MnO2 [P42nm], +3% biaxial strain in the (001) plane by DFT-PBE -> highest spin moment of any atom 2.248 μB, strain energy per atom 18.25 meV per atom, direction-averaged in-plane stress σ_ip (positive for tension) 9.868 GPa [observed: unstrained MnO2 (P42/mnm): ordered moment = 2.34 μB (for Mn)]
CaAl2ZrO6 [P4/mmm] by AM05 -> theoretical minimum vertical band gap 2.418 eV
L12 MnNi3 [Pm-3m], -1.5% (001) biaxial strain by DFT-PBE -> average DOS within approximately ±0.2 eV of the Fermi level 0.989 states/eV per atom, mean magnitude of the group velocity on the Fermi surface 2.670 10⁵ m/s, spin polarization near E_F 1.59 %, highest spin moment of any atom 3.144 μB, strain energy per atom 4.220 meV per atom, direction-averaged in-plane stress σ_ip (positive for tension) -3.910 GPa [observed: unstrained MnNi3 (Pm-3m): ordered moment = 3.2 μB (for Mn, ordered alloy)]
ScB4N5 [R3m] by DFT-r2SCAN -> crystal density 3.630 g cm⁻³, mean nearest-neighbour distance 1.601 angstrom, unit-cell parameter a 2.689 angstrom, unit-cell parameter c 34.67 angstrom, avg. NN distance at the Sc site (4 neighbors) 1.985 angstrom
ordered Sn0.5Ge0.5O2 [P2_1/c] by revPBE+D3 -> electron effective mass 0.17 m0
W3MoSe2Te6 [Pm] by DFT (LDA) -> average DOS within approximately ±0.4 eV of the Fermi level 0.292 states/eV per atom
PtSe2, 2D sheet, +1.5% equibiaxial in-plane strain by PBE+SOC -> strain energy per atom 4.810 meV per atom, mean in-plane 2D stress (positive = tensile) 1.264 N/m
ScBN2 [P-62m] by rSCAN -> average DOS within approximately ±0.4 eV of the Fermi level 0.213 states/eV per atom
FeSe [Fm-3m] by DFT-HSE06 (remark: not the ground state) -> highest spin moment of any atom 3.669 μB
MoSeTe [P-6m2], +2.25% (0001) biaxial strain by rev-vdW-DF2 (remark: doubtful: the gap is so narrow that the bands may be inverted) -> hole effective mass m_h* harmonically averaged over directions 0.805 m0
Zr6AlSiC4 [P-6m2] by revPBE -> average volume per atom 15.7 Å³/atom
Ba2ZrTiO6 [P4/mmm], +1.5% uniaxial strain along [110] by MACE-MPA-0 (machine-learned potential) -> average volume per atom 14.4 Å³/atom
In4As3P [P-43m] by DFT-PBE -> polycrystalline shear modulus in the Voigt-Reuss-Hill approximation 26.47 GPa, isotropic Young's modulus in the Voigt–Reuss–Hill (VRH) scheme 67.71 GPa, elastic tensor component C11 74.35 GPa, elastic tensor component C12 39.46 GPa, elastic tensor component C44 35.01 GPa
ordered Mg0.2Cd0.2Zn0.6Se [R3m] by MACE-MPA-0+D3(BJ) (machine-learned potential) -> lowest optical phonon frequency at Γ (imaginary shown as negative) 25.70 1/cm
alpha-quartz GeO2 [P3_121], +1.2% (0001) biaxial strain by PET-MAD-S 1.6+D3(BJ) (machine-learned potential) -> average volume per atom 13.6 Å³/atom [observed: unstrained GeO2 (P3221): volume = 13.53 Å³/atom (diffraction)]
BiSeBr [Pnma], +0.8% [100] uniaxial strain by PBE+D3(BJ) -> unit-cell parameter a 8.285 angstrom, lattice parameter b 4.109 angstrom, unit-cell parameter c 10.30 angstrom, crystal density 6.966 g cm⁻³, mean nearest-neighbour distance 2.860 angstrom, shortest Br–X distance (X in the first shell) 3.068 angstrom [observed: BiSeBr (Pnma): a = 8.214, b = 4.108, c = 10.477 Å (powder XRD, on the paper's own axes); unstrained BiSeBr (Pnma): density = 6.94 g/cm³ (298 K, X-ray)]
NiCuAl6 [P-6m2] by DFT (LDA) -> unit-cell parameter a 4.205 angstrom, unit-cell parameter c 7.586 angstrom, crystal density 4.061 g cm⁻³, mean nearest-neighbour distance 2.445 angstrom, shortest Ni–X distance (X in the first shell) 2.428 angstrom, longest Ni bond length in the first coordination shell 2.758 angstrom
PdCu3InBi [P-6m2] by DFT-PBE -> average DOS within approximately ±0.2 eV of the Fermi level 0.322 states/eV per atom
ordered In0.375Al0.625Sb [Cm], +1% (010) biaxial strain by CHGNet 0.3.0 (machine-learned potential) -> strain energy per atom 0.462 meV per atom, direction-averaged in-plane stress σ_ip (positive for tension) 0.262 GPa
ZnB4Ge [Pmmm] by DFT-PBE (remark: doubtful: it includes the strain energy of another functional's geometry) -> enthalpy of formation 0.45 eV atom⁻¹
Hg3Zn5S8 [Pm], +1% uniaxial strain along [010] by DFT (LDA) -> unit-cell parameter a 6.743 angstrom, lattice parameter b 3.894 angstrom, unit-cell parameter c 12.70 angstrom, crystal density 5.900 g cm⁻³, mean nearest-neighbour distance 2.337 angstrom, shortest Hg–X distance (X in the first shell) 2.489 angstrom
ordered Ga0.25Al0.75N [Pm], +1.5% (001) biaxial strain by DFT-r2SCAN -> theoretical E_g 4.00 eV [observed: Ga0.25Al0.75N (alloy, wurtzite, P63mc): band gap = 5.25 eV (film, 300 K, deep-UV photoluminescence)]
Ba2HfPbO6 [P4/mmm] by HSEsol -> theoretical E_g 1.37 eV
BaPbZrNbO6 [P4mm] by SevenNet-0 (machine-learned potential) -> average volume per atom 14.7 Å³/atom
Fe3Co2Pd5 [C2/m], +1.6% biaxial strain in the (100) plane by SevenNet-l3i5 (machine-learned potential) -> average volume per atom 13.9 Å³/atom
FeNiB2 [I-4m2], +3.6% (100) biaxial strain by SCAN -> total magnetic moment per atom 0.44 Bohr magnetons per atom
Hf8O13 [R-3], -1.6% (10-10) biaxial strain by DFT-PBEsol (remark: doubtful) -> electron effective mass 0.55 m0
tetragonal SiS2 [I-42d] by GW (G0W0 from PBE) -> theoretical minimum vertical band gap 4.345 eV
ordered Sn0.25Si0.25Ge0.5 [I-42d], +2% [001] uniaxial strain by DFT-PBE -> average volume per atom 25.8 Å³/atom
LiBi [P4/mmm] by revPBE -> ρλ figure of merit for basal-plane transport 8.815 10⁻¹⁶ Ω m², product of resistivity and electron mean free path along the c direction 15.20 10⁻¹⁶ Ω m²
antifluorite Na2Se, +2% [001] uniaxial strain by GW (G0W0 from PBE) -> theoretical E_g 3.41 eV
Al2ScN3 [P3m1] by DFT-PBEsol (remark: without LO-TO splitting) -> highest optical phonon frequency at Γ 802 1/cm